Calculated properties

| compound | symmetry | case | method | calculated widest band gap in the vicinity of the Fermi level [eV] | calculated energy separation between the highest filled and lowest empty states [eV] | measured |
|---|---|---|---|---|---|---|
| Zn$_{2}$MgO$_{3}$ | No. 31 | neutral antisite zinc on the magnesium sublattice (ZnMg), 48-atom cell | HSE | 2.918 | 2.918 | Zn2MgO3 (alloy, P63mc): band gap 3.99 eV (film, optical transmission) |
| orthorhombic Cs₂ZnS₂ | Ibam | rubidium substitutional on cesium (Rb_Cs), substituted fraction x = 1/12 | HSE | 3.648 | 3.648 | - |
| Ga$_{2}$ZnGeO$_{6}$ | No. 164 | sulfur-for-oxygen substitution (SO) (next to 3 Ga), 1 in 24 | PBE0 | 1.955 | 1.955 | - |
| PaCs$_{2}$F$_{7}$ | No. 15 | - | PBEsol0 | 7.153 | 7.153 | - |